DFT results

Task: estimate the HSE06 result for a neutral Ga interstitial in Y4PtGa3 [Cm] (32-atom cell, from the pure elements) (remark: doubtful: it includes the strain energy of another functional's geometry).
Answer: formation energy 0.62 eV

Q: What does r²SCAN give for Sc4Ir2CuAgAl8 [Cm, No. 8]?
A: The density of states within about 0.4 eV of the Fermi level is 0.405 states/eV per atom and the energy of mixing from Sc2IrCuAl4 and Sc2IrAgAl4 in the Amm2 structure is -2.376 meV/atom.

Q: What does PBEsol give for Pt incorporated on the Co sublattice (Pt_Co) in Ru2IrCo [P-6m2, No. 187] (12.5% Pt doping)?
A: The density of states within about 0.4 eV of the Fermi level is 1.073 states/eV per atom and the spin polarisation near the Fermi level is 0.35 %.

Q: What does HSE06 give for a neutral vacancy on the Pb sublattice (V_Pb) (site 4 of 6) in Pb3S2Se [Cm, No. 8] (36-atom supercell, elemental reference states) (remark: doubtful: it includes the strain energy of another functional's geometry)?
A: The formation energy is 2.26 eV.

Task: estimate the GAM result for neutral antisite Ti on the Pt sublattice (Ti_Pt) in Ti4Pt4GeSi3 [I-42m, No. 121] (24-atom supercell, elemental reference states).
Answer: formation energy 4.38 eV

Task: estimate the v2-sregTM result for a (001)-oriented film of HfAg (t ≈ 13 Å, outermost Hf atoms replaced with Ti).
Answer: net magnetic moment 0.37 μB/atom

Q: What does PET-MAD-S 1.6 (machine-learned potential) give for Nb2Mo2CN3 [P2/m, No. 10]?
A: The shear modulus (Hill average) is 156.5 GPa, the Young's modulus (Hill average) is 394.7 GPa, the Poisson's ratio (Hill average) is 0.261, the longitudinal speed of sound in a polycrystal is 7.511 km/s, the transverse speed of sound in a polycrystal is 4.273 km/s and the elastic Debye temperature is 646.8 K.

Q: What does SevenNet-l3i5 (machine-learned potential) give for CsPbInBr5Cl [P1]?
A: The shear modulus (Hill average) is 3.51 GPa, the Young's modulus (Hill average) is 9.19 GPa, the highest zone-centre vibration of the computed cell is 197.0 cm⁻¹, the energy of mixing from CsPbInCl6 and CsPbInBr6 in the P312 structure is 0.384 meV/atom, the Poisson's ratio (Hill average) is 0.308 and the longitudinal speed of sound in a polycrystal is 1.834 km/s.

Q: What does AM05 give for a (11-20)-oriented Hg3ZnSe2Te2 surface [R3m, No. 160] (4.4 Å slab)?
A: The electron affinity is 3.52 eV.

Q: What does PBEsol give for a neutral F interstitial (F_i) in LaCoN3 [C2/m, No. 12] (30-atom supercell, elemental reference states)?
A: The formation energy is -3.98 eV.

Q: What does PBEsol give for a (001)-oriented SnGe2 surface [Cmcm, No. 63] (hydrogen-terminated film, 10.3 Å thick)?
A: The work function is 3.97 eV.

Q: What does r2SCAN+D3(BJ) give for Se incorporated on the As sublattice (Se_As) (site 2 of 2) in Ba2GeAs2 [P21/c, No. 14] (1 in every 16 substituted) (remark: doubtful: it includes the strain energy of another functional's geometry)?
A: The substitution energy is -0.78 eV.

Q: What does HSE06 give for a (11-20)-oriented Cd2Zn3S2Te3 surface [R3m, No. 160] (4.2 Å slab)?
A: The ionization energy is 6.17 eV.

Q: What does r²SCAN give for a (100)-oriented EuIr2Si2 surface [I4/mmm, No. 139] (6.1 Å slab) (remark: doubtful: it includes the strain energy of another functional's geometry)?
A: The surface energy is 1.95 J/m2.

Task: estimate the r2SCAN+SOC result for a (10-10)-oriented Ca2Ag surface [P-62m, No. 189] (21.2 Å slab) (remark: doubtful).
Answer: density of states within about 0.2 eV of the Fermi level 0.757 states/eV per atom

When MgO2 (Pa-3) is measured, the optical gap is 4.41 eV (nanostructure, UV-Vis absorption).
Q: What does HSE06 give for B incorporated on the O sublattice (B_O) in pyrite-type magnesium peroxide (6.25% B doping)?
A: The calculated widest gap near the Fermi level is 3.511 eV, the calculated gap between filled and empty levels is 0.000 eV, the net spin moment of the cell is 1 μB and the largest spin moment on one atom is 0.108 μB.